DFT results

Calculations on AlWTiHf2N5 in Imm2 (-2% uniaxial strain along [010]) with WC yield a near-Fermi-level density of states (DOS, window half-width ≈ 0.2 eV) of 0.367 states/eV per atom. With PBEsol+SOC, we obtain for Mg2La3Sn in Cmmm (uniaxial [010] strain of +2.4%) a near-Fermi-level density of states (DOS, window half-width ≈ 0.2 eV) of 0.995 states/eV per atom. With SOGGA, we obtain for Cu4Zn5 in I4/mmm a near-Fermi-level density of states (DOS, window half-width ≈ 0.2 eV) of 0.215 states/eV per atom. In experiments on unstrained BiNiO3 (P-1), the ordered moment is 1.76 μB (for Ni, 5 K, neutron powder diffraction). Calculations on BiNiO3 (bismuth nickelate) in R3m (same cell size and shape as BiFeO3) with MS-B86bl yield a near-Fermi-level density of states (DOS, window half-width ≈ 0.2 eV) of 0.162 states/eV per atom, a degree of spin polarisation around EF of 94.56 % and a max. atomic spin moment ms of 1.086 μB. With DFT (PBEsol), we obtain for Ta6V2Pd in Immm (+1% uniaxial strain along [010]) a near-Fermi-level density of states (DOS, window half-width ≈ 0.2 eV) of 0.884 states/eV per atom, a strain energy of 1.059 meV atom⁻¹ and a stress along the uniaxial loading direction (positive for tension) of 1.938 GPa. With DFT (PBEsol), we obtain for Mn4CoAl5 in P4/mmm a near-Fermi-level density of states (DOS, window half-width ≈ 0.2 eV) of 0.470 states/eV per atom, a degree of spin polarisation around EF of -27.80 %, a max. atomic spin moment ms of 2.231 μB, a magnetocrystalline anisotropy energy E_MCA (positive favors an easy axis) of 0.122 meV atom⁻¹, a MCA energy density (+ easy axis, − easy plane) of 1.567 MJ/m³ and an orbital contribution to the magnetic moment of the most magnetic element of 0.030 μB. With BLYP, we obtain for K2IrCl2Br4 in I4/mmm (remark: doubtful: the smearing may have much effect on the result) a near-Fermi-level density of states (DOS, window half-width ≈ 0.2 eV) of 0.881 states/eV per atom, a degree of spin polarisation around EF of -9.06 % and a max. atomic spin moment ms of 0.116 μB. With r2SCAN meta-GGA, we obtain for PdPt in Cmmm (remark: doubtful: the cells may differ in a second way, such as a distortion that only some of them made, so their differences needn't come from the stated change) a near-Fermi-level density of states (DOS, window half-width ≈ 0.2 eV) of 1.270 states/eV per atom. Calculations on La2Pd5PtSi in Cm (same cell size and shape as Y2Pd5PtSi) with DFT (PBEsol) yield a near-Fermi-level density of states (DOS, window half-width ≈ 0.2 eV) of 0.362 states/eV per atom. Calculations on Sc2NbB6 in P6/mmm (+5.4% [11-20]/[1-100] shear strain) with r2SCAN meta-GGA yield a near-Fermi-level density of states (DOS, window half-width ≈ 0.2 eV) of 0.177 states/eV per atom, a strain energy of 23.32 meV atom⁻¹ and a shear stress component of 14.40 GPa. Calculations on Sc2Rh4Ag2B in I4/mmm (same cell size and shape as Sc2Rh4Cu2B) with DFT (PBEsol) yield a near-Fermi-level density of states (DOS, window half-width ≈ 0.2 eV) of 0.317 states/eV per atom. Calculations on A15 Nb3Si in Pm-3n (under biaxial strain of +1.2% in the (111) plane) with DFT (PBEsol) yield a near-Fermi-level density of states (DOS, window half-width ≈ 0.2 eV) of 1.320 states/eV per atom, a strain energy of 3.975 meV atom⁻¹ and an average of the two in-plane principal stresses (tension taken as positive) of 3.329 GPa. As measured, TiAl3 (I4/mmm) has a shear modulus of 93 GPa (tI8, polycrystal, average of single-crystal constants), a Young's modulus of 215 GPa, a C11 of 217.7 GPa (tetragonal, single crystal) and a C12 of 57.7 GPa (tetragonal, single crystal). With DFT (PBEsol), we obtain for D022 titanium trialuminide a near-Fermi-level density of states (DOS, window half-width ≈ 0.2 eV) of 0.438 states/eV per atom, an average Fermi velocity of 4.659 10⁵ m/s, a VRH shear modulus G of 91.90 GPa, an aggregate Young's modulus Y (VRH) of 216.3 GPa, a C11 of 201.5 GPa and a C12 of 90.03 GPa. With DFT (PBEsol), we obtain for Ti4FeNi3 in P4/mmm a near-Fermi-level density of states (DOS, window half-width ≈ 0.2 eV) of 1.196 states/eV per atom. With HSE06 hybrid DFT, we obtain for Ta2Pd3Au4 in C2/m a near-Fermi-level density of states (DOS, window half-width ≈ 0.2 eV) of 0.302 states/eV per atom. Calculations on Y3Pd2In3 in P-62m (under biaxial strain of -0.8% in the (0001) plane) with optB86b-vdW yield a near-Fermi-level density of states (DOS, window half-width ≈ 0.2 eV) of 0.627 states/eV per atom. Calculations on Ga2B2NP3 in P3m1 with TASK yield a near-Fermi-level density of states (DOS, window half-width ≈ 0.2 eV) of 0.065 states/eV per atom. With AM05, we obtain for Mo4NbN4 in I4/m a near-Fermi-level density of states (DOS, window half-width ≈ 0.2 eV) of 0.352 states/eV per atom. Calculations on 2H-tantalum diselenide (uniaxial [11-20] strain of -1%) with HSE06+D3(BJ) yield a near-Fermi-level density of states (DOS, window half-width ≈ 0.2 eV) of 0.652 states/eV per atom. With SCAN, we obtain for Cu2NiAl3 in P4/mmm a near-Fermi-level density of states (DOS, window half-width ≈ 0.2 eV) of 0.205 states/eV per atom. With r²SCAN+D3(BJ), we obtain for 1T''-vanadium ditelluride (under biaxial strain of +2% in the (010) plane) a near-Fermi-level density of states (DOS, window half-width ≈ 0.2 eV) of 0.556 states/eV per atom, a strain energy of 4.898 meV atom⁻¹ and an average of the two in-plane principal stresses (tension taken as positive) of 1.571 GPa. With HSE03, we obtain for Zr2MnIr2RuAl2 in P-4m2 a near-Fermi-level density of states (DOS, window half-width ≈ 0.2 eV) of 0.326 states/eV per atom, a degree of spin polarisation around EF of -30.18 % and a max. atomic spin moment ms of 4.366 μB. With GFN1-xTB (tight binding), we obtain for CoTi2S4 in C2/m (at 6 GPa) (remark: doubtful: it relaxed to a cell whose proportions differ from the given one's by over 8%) a near-Fermi-level density of states (DOS, window half-width ≈ 0.2 eV) of 1.572 states/eV per atom. Calculations on CaRuCuSi2 in I-4m2 (under biaxial strain of -0.5% in the (001) plane) with optB88-vdW yield a near-Fermi-level density of states (DOS, window half-width ≈ 0.2 eV) of 0.550 states/eV per atom.